Simulation summary

Crystal & Space group & System & Method & Remark & Result & measured \\
\hline
Cl6 Sn1 Ti1 & #225 & - & optB86b-vdW & - & ΔH_f -1.40 eV atom⁻¹ & - \\
Mg1 Pt1 Rh1 Sc1 & #216 & - & HSE & - & N(E) within ~0.4 eV of E_F 0.418 states/eV per atom & - \\
Cu1 O4 Rb1 W1 & #82 & biaxial ε_∥ = -3%, (001) plane & GGA-PBEsol & - & strain energy 6.724 meV atom⁻¹; mean in-plane stress (negative in compression) -1.820 GPa & - \\
Ta5Nb3N6 & C2/m & - & AM05 & - & N(E) within ~0.4 eV of E_F 0.355 states/eV per atom & - \\
Hf4InGa & Cmmm & +1.2% uniaxial strain along [010] & r²SCAN & - & V/N 20.8 Å³/atom & - \\
C6H2F4O2 & P21/c & - & r2SCANh & - & calculated energy band gap 4.09 eV & - \\
C₂₄H₅₆BiI₉N₄ & #2 & +3% [010] uniaxial strain & r²SCAN & doubtful: the cell isn't fully relaxed & hole effective mass m_h* harmonically averaged over directions 2.750 m_0; strain energy 0.272 meV atom⁻¹; longitudinal stress in uniaxial tension (+) or compression (−) 0.208 GPa & - \\
Ge3 Sn1 & #160 & - & optB88-vdW & - & N(E) within ~0.2 eV of E_F 0.055 states/eV per atom & - \\
InSbP2O8 & C2/m & - & r²SCAN & - & onset of the high-absorption region (α ≥ 10/μm) 4.703 eV; spectral reflectance at 589 nm 9.143 %; index of refraction n for 589 nm light 1.867; extinction coefficient k at 589 nm 0.000; index of refraction n for 193 nm light 1.834; extinction coefficient k at 193 nm 0.697 & - \\
C₆H₄ClNO & #4 & at 0.5 GPa & r2SCAN+D3(BJ) & doubtful & CBM effective mass 5.39 m_0 & - \\
Cs2 H6 Si1 & #225 & - & GGA-PBEsol & - & B_0 19 GPa & - \\
Ni3 Sr2 & #164 & - & HSE & - & elastic modulus C33 49.32 GPa; elastic modulus C44 4.97 GPa; Hill-averaged Poisson ratio 0.302 & - \\
CoPtNi4 & Pm & - & r²SCAN & - & V/N 11.6 Å³/atom & - \\
ScI₃ (scandium iodide) & #176 & P63 starting geometry & DSH & - & calculated E_g (direct) 3.965 eV & - \\
La2 Mg1 O6 Zr1 & #148 & biaxial ε_∥ = +1%, (0001) plane & r2SCAN+rVV10 & - & hole effective mass m_h* harmonically averaged over directions 1.128 m_0; strain energy 2.665 meV atom⁻¹; mean in-plane stress (negative in compression) 3.512 GPa & - \\
Ni1 Si3 Zr2 & #194 & - & vdW-DF3-opt1 & - & V/N 14.6 Å³/atom & - \\
Be1 Cd5 S5 Te1 & #156 & - & MACE-MPA-0 (machine-learned potential) & - & V/N 25.8 Å³/atom & - \\
Sr₂Ta₂O₇ (strontium pyrotantalate) & #12 & - & SCAN+rVV10 & - & V/N 17.7 Å³/atom & Sr2Ta2O7 (Cmc21): volume = 13.84 Å³/atom (diffraction) \\
Cu2B2SSe3 & Pc & - & GGA-PBEsol & doubtful: it relaxed to a cell whose proportions differ from the given one's by over 8% & ΔH_f -0.20 eV atom⁻¹ & - \\
Mo3 S7 Se1 V1 & #8 & -3% strain along [001], no Poisson relaxation & GFN1-xTB (tight binding) & - & N(E) within ~0.4 eV of E_F 0.549 states/eV per atom & - \\
Sr2MgCl6 & C2/m & - & MS-PBEl & - & calculated energy band gap 5.20 eV & - \\
Ni5 Zn1 & #189 & - & GGA-PBEsol & - & V/N 10.7 Å³/atom & - \\
Ca2 O8 Ti1 Y3 & #8 & at the lattice parameters of Ca₂Y₃LuO₈ & GGA-PBEsol & - & N(E) within ~0.4 eV of E_F 0.197 states/eV per atom & - \\
K2NiF4-type Ba₂ZrO₄ & - & - & LDA & - & hole effective mass m_h* harmonically averaged over directions 1.440 m_0 & - \\
Ga1 In1 S1 Se1 & #160 & biaxial ε_∥ = -1.6%, (0001) plane & HSE06+D3 & - & calculated E_g (direct) 1.935 eV; strain energy 4.937 meV atom⁻¹; mean in-plane stress (negative in compression) -1.853 GPa & - \\
Pt1 Ru2 W1 & #38 & biaxial ε_∥ = -1%, (001) plane & GGA-PBEsol & - & V/N 14.2 Å³/atom & - \\
rutile tin dioxide & - & - & GGA-PBEsol & without LO-TO splitting & highest-frequency Γ mode without LO–TO splitting 733 1/cm & highest zone-centre phonon = 777 cm⁻¹ (rutile, single crystal, B2g mode) \\
As1 Ba2 Cu2 F2 Sb1 & #99 & +2.4% (001) biaxial strain, out-of-plane dimension fixed & PET-MAD-S 1.6 (machine-learned potential) & - & strain energy 8.695 meV atom⁻¹; mean in-plane stress (negative in compression) 2.536 GPa & - \\
Pt2 S1 Se5 Ti1 & #156 & biaxial ε_∥ = +2%, (0001) plane & r2SCAN+D3(BJ) & - & N(E) within ~0.2 eV of E_F 0.181 states/eV per atom; strain energy 8.426 meV atom⁻¹; mean in-plane stress (negative in compression) 3.186 GPa & - \\
As2 La2 Pd1 & #194 & at 1 GPa & AM05 & - & N(E) within ~0.2 eV of E_F 0.229 states/eV per atom & - \\
As1 Hf4 N2 S1 & #187 & - & MACE-MPA-0 (machine-learned potential) & - & elastic modulus C44 97.18 GPa; Hill-averaged Poisson ratio 0.292; longitudinal sound velocity v_l (polycrystalline) 4.714 km/s; aggregate shear-wave velocity V_S 2.556 km/s; elastic-constant Debye temperature T_D 344.8 K & - \\
Ag1 Al8 Ir1 Ni2 Rh4 & #44 & - & optB86b-vdW & doubtful: it includes the strain energy of another functional's geometry & ΔH_f -0.77 eV atom⁻¹ & - \\